First-principles data

Within revPBE, KNbO3 (Amm2) (+2% biaxial strain in the (100) plane, other dimensions held) is found to have a calculated band gap of 2.3 eV.

MoRe$_{2}$O$_{9}$ (P4/mmm) was studied in WC, where its density of states within about 0.4 eV of the Fermi level equals 0.170 states/eV per atom.

K6MnSe4 (P63mc) (spins ferromagnetic) was studied in r2SCAN0, where its net magnetic moment equals 0.5 μB/atom.

In the lab, Bi (R-3m) shows a bulk modulus of 31.3 GPa (293 K). simple cubic Bi was studied in DFT (PBE), where its bulk modulus equals 47 GPa.

t-ZrO$_{2}$ (uniaxial strain ε = +1.5% along [110]) was studied in rigid-ion Morse (force field) (remark: doubtful), where its energy relative to the unstrained cell equals 4.815 meV/atom and its uniaxial stress, positive in tension equals 9.297 GPa.

In experiments on unstrained MgCdC2O6 (R-3), the volume is 10.30 Å³/atom (diffraction). Within DFT (PBE), dolomite-type MgCdC$_{2}$O$_{6}$ (under biaxial strain of -0.5% in the (0001) plane) is found to have a volume of 11 Å³/atom.

As measured, WSe2 (P63/mmc) has a Young's modulus of 258.6 GPa (monolayer). 3R-WSe$_{2}$ was studied in GFN1-xTB (tight binding), where its shear modulus (Hill average) equals 39.40 GPa, its Young's modulus (Hill average) equals 95.01 GPa, its elastic constant C11 equals 183.5 GPa, its elastic constant C12 equals 25.00 GPa and its elastic constant C13 equals 13.80 GPa.

Within DFT (PBEsol), TiGeSiO$_{6}$ (P2) (under biaxial strain of -2% in the (001) plane) is found to have a calculated band gap of 4.3 eV.

NbTi$_{3}$O$_{8}$ (Pmm2) was studied in DFT (r2SCAN), where its lattice constant a equals 3.858 Å, its lattice constant b equals 6.075 Å, its lattice constant c equals 8.946 Å, its density equals 2.887 g/cm³, its mean distance to the nearest neighbour equals 1.873 Å and its shortest distance from O to its first shell of neighbours equals 1.794 Å.

Li$_{7}$NbO$_{6}$ (R3) was studied in DFT (r2SCAN), where its mean electron effective mass equals 2.77 m_e.

Ag2Hg (P6/mmm) was studied in DFT (PBE) (remark: without LO-TO splitting), where its highest zone-center phonon frequency equals 136 cm-1.

pyrite-type MgTe2 (Pa-3) was studied in DFT (PBEsol) (remark: doubtful), where its mean electronic relative permittivity equals 11.04 and its long-wavelength refractive index (mean over directions) equals 3.323.